## Al5CuPtSr in Imm2
DFT-r2SCAN results
theoretical band gap: 0.00 eV

## TiCoSn in P63/mmc, (10-10) surface, 11.4 Å film
r2SCAN+rVV10 results
theoretical band gap: 0.00 eV

## MoTe2 in P-6m2, sheet, 1 layer
DFT (LDA) results
theoretical band gap: 1.08 eV
experimental value: MoTe2 (1H hexagonal monolayer, P63/mmc): band gap = 1.9 eV (monolayer, film, 9 K, scanning tunneling spectroscopy)

## Pt5Ru3(110) in P4/mmm, 3.8 Å film
DFT-HSE06 results
theoretical band gap: 0.00 eV

## Cl4Cs2Mg(100) in I4/mmm, 12.6 Å film
N12-SX results
theoretical band gap: 5.15 eV

## CdCu2GeSTe3 in Cm
DFT-HSE06 results
theoretical band gap: 0.88 eV

## CaO8P2Sr2 in R-3m
DFT-r2SCAN results
theoretical band gap: 6.35 eV

## Hf2Zn in I4/mmm
DFT-HSE06 results
theoretical band gap: 0.00 eV

## WIrCo2 in Cmcm, (110) surface, 9.1 Å film
DFT-PBEsol results
theoretical band gap: 0.00 eV

## KLaNaNbO5 in P4/nmm
HSE12s results
theoretical band gap: 5.28 eV

## HgSe2Te2Zn3 in Cm
DFT-HSE06 results
theoretical band gap: 1.43 eV

## AuGaSe2 in P42/m, (101) surface, 4.4 Å film
HSEsol results
theoretical band gap: 2.98 eV

## Cu2SSe2Sn in Cmc21
DFT-HSE06 results
theoretical band gap: 0.45 eV

## GaIn4Se2Te3(010) in R3m, 6.3 Å film
DFT-HSE06 results
theoretical band gap: 0.00 eV

## CuGa3Gd(100) in I4mm, 6.1 Å film
HSE12 results
theoretical band gap: 0.00 eV

## Mo3TaTi(010) in Fmm2, 9.1 Å film
N12 results
theoretical band gap: 0.00 eV